crystal	symmetry	case	theory	remark	result	observed
trigonal Hf5NbC2N4	P-3m1	-	PW91	doubtful: it includes the strain energy of another functional's geometry	formation energy from the elements -1.47 eV atom⁻¹	-
orthorhombic NbHfO4	Cmmm	-	PET-OMat-S (machine-learned potential)	-	average volume per atom 12.6 Å³ per atom	-
cubic CuSO4	F-43m	-	MACE-MPA-0 (machine-learned potential)	without LO-TO splitting	highest-frequency Γ mode without LO–TO splitting 1014 cm-1	CuSO4 (Pnma): highest zone-centre phonon = 1195 cm⁻¹ (powder, Raman)
ZrSn2S3Se3	-	2D sheet, same cell size and shape as TiSn2S3Se3	LDA	doubtful: the gap is so narrow that the bands may be inverted	conduction-band effective mass 0.38 m0	-
1T-TiTe2	P-3m1	+1% biaxial strain in the (0001) plane	LDA	-	average volume per atom 25.2 Å³ per atom	unstrained TiTe2 (P-3m1): volume = 26.76 Å³/atom (diffraction)
Ge5Si9	R3m	-	GGA-PBEsol	-	lattice parameter a 3.894 Å; lattice parameter c 66.75 Å; theoretical density 3.500 g/cm3; nearest-neighbor distance averaged over all atoms 2.373 Å	-
TiPO3	-	sheet	LDA	-	work function 5.15 eV	-
orthorhombic TiVO4	Pmn21	strained +4.5% in shear between [001] and [100]	GGA-PBEsol	-	max. atomic spin moment ms 0.627 μB; strain energy 5.001 meV atom⁻¹; shear stress 2.212 GPa	-